Calculated properties

* Co3Ge (P6_3/mmc, #194): HSE (remark: doubtful) formation energy from the elements -0.03 eV atom⁻¹
* CH4 (I-43m, #217), at 1 GPa: r²SCANh theoretical minimum direct band gap 9.488 eV
* TiSn3O8 (Immm): rigid-ion Morse (force field) volume per atom 11.6 Å³ per atom
* NiRhAl2 (Imm2, #44): r²SCAN+rVV10 N(E) within ~0.2 eV of EF 0.536 states/eV per atom, mean Fermi velocity ⟨vF⟩ 4.455 10⁵ m/s
* CrCo3 (Pmmm, #47): MACE-MPA-0 (machine-learned potential) lowest zone-centre optic mode frequency (negative when imaginary) 134.4 cm-1
* TaNb6WC4 (P3m1), +0.5% biaxial strain in the (0001) plane: HSE N(E) within ~0.4 eV of EF 0.287 states/eV per atom, elastic strain energy 1.181 meV per atom, average of the two in-plane principal stresses (tension taken as positive) 2.732 GPa
* MgCdSe2 (P-4m2): HSE volume per atom 27.6 Å³ per atom
* Cs3AsF6 (Fm-3m): WC formation energy from the elements -2.49 eV atom⁻¹
* Ti3NiS6 (R-3), +0.8% biaxial strain in the (0001) plane: GGA-PBEsol volume per atom 16.2 Å³ per atom [lab value: unstrained Ti3NiS6 (R-3): volume 16.95 Å³/atom (diffraction)]
* SnGePb4 (Cm, #8), -3% uniaxial strain along [010]: PET-OMAD-S (machine-learned potential) volume per atom 36.5 Å³ per atom
* Pt2NiSi3 (R3m), -2% biaxial strain in the (11-20) plane: PET-MAD-S 1.6 (machine-learned potential) elastic strain energy 5.962 meV per atom, average of the two in-plane principal stresses (tension taken as positive) -2.882 GPa
* Co2PtCu8 (C2/m): GGA-PBEsol volume per atom 11.6 Å³ per atom
* ScGe2GaTe5 (P3m1, #156): optPBE-vdW N(E) within ~0.2 eV of EF 0.422 states/eV per atom
* CoCuP (F-43m, #216): DFT-LDA volume per atom 11.7 Å³ per atom
* NbGe2 (I4/mmm, #139), +0.75% biaxial strain in the (001) plane: r²SCAN+D3(BJ)-ATM+SOC N(E) within ~0.2 eV of EF 0.296 states/eV per atom, mean Fermi velocity ⟨vF⟩ 7.328 10⁵ m/s, elastic strain energy 1.873 meV per atom, average of the two in-plane principal stresses (tension taken as positive) 2.500 GPa
* LaNiAs2 (P4/nmm, #129), +2% biaxial strain in the (001) plane: PET-MAD-S 1.6 (machine-learned potential) elastic strain energy 4.359 meV per atom, average of the two in-plane principal stresses (tension taken as positive) 1.678 GPa
* Ti4GaAlN2 (P-6m2, #187): PET-OMat-S (machine-learned potential) lowest zone-centre optic mode frequency (negative when imaginary) 100.6 cm-1
* NbSn2PtTe7Se (Pm, #6), -1.5% uniaxial strain along [001]: HSE theoretical band-gap energy 0.00 eV
* CoPd3Au2Sn8 (Pm, #6): GGA-PBEsol volume per atom 20.9 Å³ per atom
* Pb2HgSnTeSe3 (Pm, #6): HSE N(E) within ~0.2 eV of EF 0.036 states/eV per atom
* In3Ag2Co2Sb3 (P3m1, #156), -3.6% uniaxial strain along [1-100]: HSEsol+SOC (remark: doubtful) elastic strain energy 5.316 meV per atom
* Y2CoWO6 (R-3, #148), on the lattice of Y2CoCrO6: vdW-DF-cx N(E) within ~0.2 eV of EF 0.641 states/eV per atom, near-EF spin polarization -18.93 %, highest spin magnetic moment among all atomic sites 1.682 μB
* SrNbNO2 (P4/mmm, #123): vdW-DF relative energy vs. the Ima2 polymorph 83.85 meV per atom
* Cs3NbO4 (Imm2, #44), +1.5% biaxial strain in the (001) plane, other dimensions held: vdW-DF electron effective mass 0.54 m_e